La2(SeO3)3 (Cc, no. 9)
functional: HSE06
calculated electronic band gap: 5.49 eV

LaB3O6 (P21)
functional: HSE06
calculated electronic band gap: 7.19 eV

La3Cu3Sb4 (I-43d, no. 220)
functional: HSE06
calculated electronic band gap: 0.53 eV

LiMgScTeSe2 (R3m, no. 160)
functional: HSE06
calculated electronic band gap: 1.64 eV

Cu4Au7Ge (P4/mmm)
functional: r2SCAN
calculated electronic band gap: 0.00 eV

PtSnSe (R3, no. 146)
functional: HSE06 with spin-orbit coupling
calculated electronic band gap: 0.90 eV

MgCoB4 (Cmmm, no. 65)
functional: r2SCAN
calculated electronic band gap: 0.00 eV

RhSn (P6/mmm)
functional: r2SCAN
calculated electronic band gap: 0.00 eV

BeBPS (R3m)
functional: HSE06
calculated electronic band gap: 2.67 eV

InIrS3 (R-3, no. 148)
functional: r2SCAN+rVV10
calculated electronic band gap: 1.16 eV

BaTa2Si4O14 (Cmm2)
functional: HSE06
calculated electronic band gap: 5.65 eV

GdBiFe2O6 (R3)
functional: HSE06
calculated electronic band gap: 3.13 eV
measured: GdBiFe2O6 (alloy, Pnma): band gap = 1.8 eV (UV-vis absorption)